Simulation summary

| Compound | Symmetry | System | Theory | Remark | Result | experiment |
|---|---|---|---|---|---|---|
| Hf2TeSeS2 | - | sheet | DFT-r2SCAN | - | energy of mixing from HfSeS and HfTeS as such sheets 0.829 meV/atom | - |
| SnSb2Te4 | R-3m | sheet, 1 layer | rSCAN | - | ionization potential 5.04 eV | - |
| tantala (Ta<sub>2</sub>O<sub>5</sub>) | #59 | (010) surface plane, 19.5 Å thick layer | DFT-PBEsol | - | computed band gap 0.91 eV | bulk Ta2O5 (Amm2): band gap = 4.0 eV (powder, diffuse reflectance) |
| Lu<sub>3</sub>ScS<sub>4</sub> | #221 | - | MACE-MPA-0 (machine-learned potential) | - | shear modulus (Hill average) 49.43 GPa; Young's modulus (Hill average) 128.1 GPa; highest zone-centre vibration of the computed cell 276.5 cm⁻¹; energy of mixing from ScS and LuS in the Fm-3m structure 11.06 meV/atom; Poisson's ratio (Hill average) 0.295; longitudinal speed of sound in a polycrystal 4.756 km/s | - |
| Mn<sub>2</sub>Cu<sub>3</sub> | #12 | - | DFT-PBEsol | - | volume 11.9 Å³/atom | - |
| rutile CrO2 | P42/mnm | (100) surface, 11.0 Å film | DFT-PBEsol | - | work function 6.03 eV | - |
| CsAg<sub>4</sub>Se<sub>3</sub> | #123 | - | DFT (LDA) | - | lattice constant a 4.240 Å; lattice constant c 10.33 Å | - |
| PdPtSi<sub>2</sub> | #11 | Ag substitutional on Pt, 12.5% Ag doping | DFT-PBEsol | - | density of states within about 0.4 eV of the Fermi level 0.271 states/eV per atom | - |
| BaSrHfZrO<sub>6</sub> | #8 | - | SevenNet-l3i5 (machine-learned potential) | - | energy of mixing from BaSrHf2O6 and BaSrZr2O6 in the Imm2 structure -0.253 meV/atom | - |
| Hf3ZrC2N2 | I4/mmm | neutral Zr vacancy, 32-atom cell | DFT-r2SCAN | - | density of states within about 0.4 eV of the Fermi level 0.169 states/eV per atom | - |
| Ga<sub>2</sub>SbBi | #160 | (11-20) surface plane, 11.2 Å thick layer | DFT-PBE | doubtful: the gap is so narrow that the bands may be crossed or inverted | computed band gap 0.10 eV | - |
| Mg<sub>2</sub>AgZn | #225 | Cu substitutional on Ag, 1 out of 8 | DFT-PBEsol | - | density of states within about 0.4 eV of the Fermi level 0.284 states/eV per atom | - |